Calculated properties

Calculations on Li2FeF4 [Pbam] with r2SCAN+U (remark: the magnetic order is undecided) yield a largest site-resolved magnetic moment of 3.43 μ_B, a μ_0M_s of 0.62 T and a min(E$_{non}$-FM) − E$_{FM}$ of 0.0 meV per magnetic atom. With r2SCAN+U, we obtain for YCuO$_3$ [R$\bar{3}$c] a largest site-resolved magnetic moment of 0.84 μ_B, a μ_0M_s of 0.00 T and a min(E$_{non}$-FM) − E$_{FM}$ of -240 meV per magnetic atom. Calculations on NbMoMn$_3$P$_5$ [P2$_1$/m] with r2SCAN+rVV10 yield a largest site-resolved magnetic moment of 3.23 μ_B, a μ_0M_s of 0.00 T, a magnitude of the spin polarisation of the Fermi-level density of states of 0.00 % and a min(E$_{non}$-FM) − E$_{FM}$ of -31 meV per magnetic atom. Calculations on CrRh$_3$O$_6$ [P2$_1$/c] with r2SCAN+U yield a largest site-resolved magnetic moment of 2.40 μ_B, a μ_0M_s of 0.00 T and a min(E$_{non}$-FM) − E$_{FM}$ of -7 meV per magnetic atom. With r2SCAN+U, we obtain for SrTi$_3$O$_4$ [P$\bar{3}$m1] a largest site-resolved magnetic moment of 0.99 μ_B, a μ_0M_s of 0.00 T, a magnitude of the spin polarisation of the Fermi-level density of states of 0.00 % and a min(E$_{non}$-FM) − E$_{FM}$ of -88 meV per magnetic atom. Calculations on Co$_2$GaF$_7$ [P2$_1$2$_1$2] with r2SCAN+U yield a largest site-resolved magnetic moment of 2.63 μ_B, a μ_0M_s of 0.00 T and a min(E$_{non}$-FM) − E$_{FM}$ of -12 meV per magnetic atom. With r²SCAN, we obtain for CuHgO$_2$ [P2$_1$/c] a largest site-resolved magnetic moment of 0.60 μ_B, a μ_0M_s of 0.00 T and a min(E$_{non}$-FM) − E$_{FM}$ of -27 meV per magnetic atom. Calculations on ThMnFeGa$_2$ [I$\bar{4}$m2] with r²SCAN yield a largest site-resolved magnetic moment of 3.68 μ_B, a μ_0M_s of 0.15 T, a magnitude of the spin polarisation of the Fermi-level density of states of 55 % and a min(E$_{non}$-FM) − E$_{FM}$ of -70 meV per magnetic atom. Calculations on TiRu2O7 [Pnma] with r2SCAN+rVV10 yield a largest site-resolved magnetic moment of 1.04 μ_B, a μ_0M_s of 0.00 T and a min(E$_{non}$-FM) − E$_{FM}$ of -143 meV per magnetic atom. Calculations on Fe$_2$SBr$_2$ [P$\bar{1}$] with r2SCAN+rVV10 yield a largest site-resolved magnetic moment of 3.55 μ_B and a μ_0M_s of 0.00 T. With r²SCAN, we obtain for Sr5VSb4 [R3] a largest site-resolved magnetic moment of 1.00 μ_B, a μ_0M_s of 0.00 T and a min(E$_{non}$-FM) − E$_{FM}$ of -50 meV per magnetic atom. Calculations on CoGa2VTe6 [P2/m] with r2SCAN+rVV10 (remark: the magnetic order is undecided) yield a largest site-resolved magnetic moment of 2.27 μ_B, a μ_0M_s of 0.00 T, a magnitude of the spin polarisation of the Fermi-level density of states of 0.00 % and a min(E$_{non}$-FM) − E$_{FM}$ of -1 meV per magnetic atom. Calculations on Sr$_3$O$_2$ [P$\bar{1}$] with r²SCAN (remark: the magnetic order is undecided) yield a largest site-resolved magnetic moment of 0.09 μ_B, a μ_0M_s of 0.00 T and a magnitude of the spin polarisation of the Fermi-level density of states of 28 %. With r2SCAN+U, we obtain for Li$_7$TaMo$_4$Tc$_3$O$_{24}$ [R3] a largest site-resolved magnetic moment of 1.44 μ_B, a μ_0M_s of 0.00 T and a min(E$_{non}$-FM) − E$_{FM}$ of -61.4 meV per magnetic atom. Calculations on CrOsTcO$_6$ [R3] with r2SCAN+U yield a largest site-resolved magnetic moment of 2.36 μ_B and a μ_0M_s of 0.34 T. With r2SCAN+U, we obtain for VPO$_4$·2H$_2$O [P2$_1$/c] (remark: the magnetic order is undecided) a largest site-resolved magnetic moment of 1.55 μ_B and a μ_0M_s of 0.21 T. As measured, CuO (monoclinic, C2/c) has an ordered moment of 0.6 μB (for Cu). Calculations on CuO [C2/c] with r2SCAN+U yield a largest site-resolved magnetic moment of 0.65 μ_B, a μ_0M_s of 0.00 T and a min(E$_{non}$-FM) − E$_{FM}$ of -68 meV per magnetic atom. Calculations on MoMnRh6 [P-6m2] with r2SCAN+rVV10 yield a largest site-resolved magnetic moment of 3.75 μ_B, a μ_0M_s of 0.00 T, a magnitude of the spin polarisation of the Fermi-level density of states of 0.00 % and a min(E$_{non}$-FM) − E$_{FM}$ of -155 meV per magnetic atom. As measured, V2O3 (Ia-3) has an ordered moment of 0.71 μB (cubic bixbyite, for V, 4 K, neutron powder diffraction). Calculations on bixbyite vanadium trioxide with r²SCAN (remark: the magnetic order is undecided) yield a largest site-resolved magnetic moment of 1.65 μ_B, a μ_0M_s of 0.91 T, a magnitude of the spin polarisation of the Fermi-level density of states of 100 % and a min(E$_{non}$-FM) − E$_{FM}$ of 3 meV per magnetic atom. With r2SCAN+U, we obtain for Na2AgCr2O8 [P-1] a largest site-resolved magnetic moment of 0.34 μ_B, a μ_0M_s of 0.00 T and a min(E$_{non}$-FM) − E$_{FM}$ of -44 meV per magnetic atom. With r²SCAN, we obtain for SrLa$_3$Mn$_3$AlSi$_4$B$_{12}$ [P1] a largest site-resolved magnetic moment of 3.54 μ_B, a μ_0M_s of 0.00 T, a magnitude of the spin polarisation of the Fermi-level density of states of 0.00 % and a min(E$_{non}$-FM) − E$_{FM}$ of -95 meV per magnetic atom. With r²SCAN, we obtain for V5Ru2Pt3 [C2/m] a largest site-resolved magnetic moment of 0.74 μ_B, a μ_0M_s of 0.00 T, a magnitude of the spin polarisation of the Fermi-level density of states of 0.00 % and a min(E$_{non}$-FM) − E$_{FM}$ of -10 meV per magnetic atom. Calculations on ZrV$_2$S$_5$ [P$\bar{1}$] with r2SCAN+rVV10 (remark: the magnetic order is undecided) yield a largest site-resolved magnetic moment of 2.13 μ_B, a μ_0M_s of 0.00 T, a magnitude of the spin polarisation of the Fermi-level density of states of 0.00 % and a min(E$_{non}$-FM) − E$_{FM}$ of -14 meV per magnetic atom. Calculations on Co$_7$Ge$_2$ [C2/m] with r²SCAN yield a largest site-resolved magnetic moment of 1.86 μ_B, a μ_0M_s of 1.36 T, a magnitude of the spin polarisation of the Fermi-level density of states of 63 % and a min(E$_{non}$-FM) − E$_{FM}$ of 86 meV per magnetic atom. With r2SCAN+U, we obtain for SrLaCrTcO$_6$ [P2$_1$] a largest site-resolved magnetic moment of 2.35 μ_B, a μ_0M_s of 0.00 T and a min(E$_{non}$-FM) − E$_{FM}$ of -171 meV per magnetic atom. With r2SCAN+rVV10, we obtain for Cr$_3$N$_2$ [I4/mmm] a largest site-resolved magnetic moment of 2.34 μ_B, a μ_0M_s of 0.48 T and a magnitude of the spin polarisation of the Fermi-level density of states of 37 %. With r²SCAN, we obtain for BaY2Mg2C3 [P-1] (remark: the magnetic order is undecided) a largest site-resolved magnetic moment of 0.05 μ_B, a μ_0M_s of 0.01 T and a magnitude of the spin polarisation of the Fermi-level density of states of 1 %. With r²SCAN, we obtain for Mg$_3$IrO$_6$ [Ia$\bar{3}$] a largest site-resolved magnetic moment of 1.14 μ_B, a μ_0M_s of 0.00 T and a min(E$_{non}$-FM) − E$_{FM}$ of -73.1 meV per magnetic atom. Calculations on La$_2$Ni$_{17}$ [R$\bar{3}$m] with r²SCAN yield a largest site-resolved magnetic moment of 0.66 μ_B, a μ_0M_s of 0.42 T, a magnitude of the spin polarisation of the Fermi-level density of states of 69 % and a min(E$_{non}$-FM) − E$_{FM}$ of 36 meV per magnetic atom. Calculations on GeIrF$_8$ [P$\bar{3}$1m] with r2SCAN+rVV10 yield a largest site-resolved magnetic moment of 1.20 μ_B, a μ_0M_s of 0.00 T and a min(E$_{non}$-FM) − E$_{FM}$ of -7 meV per magnetic atom. Calculations on Bi$_2$IrVTe$_6$ [P$\bar{1}$] with r2SCAN+rVV10 (remark: the magnetic order is undecided) yield a largest site-resolved magnetic moment of 2.14 μ_B, a μ_0M_s of 0.08 T and a magnitude of the spin polarisation of the Fermi-level density of states of 37 %. Calculations on Zr$_2$FeSi$_2$ [P4/mbm] with r²SCAN yield a largest site-resolved magnetic moment of 2.57 μ_B, a μ_0M_s of 0.00 T, a magnitude of the spin polarisation of the Fermi-level density of states of 0.00 % and a min(E$_{non}$-FM) − E$_{FM}$ of -52 meV per magnetic atom.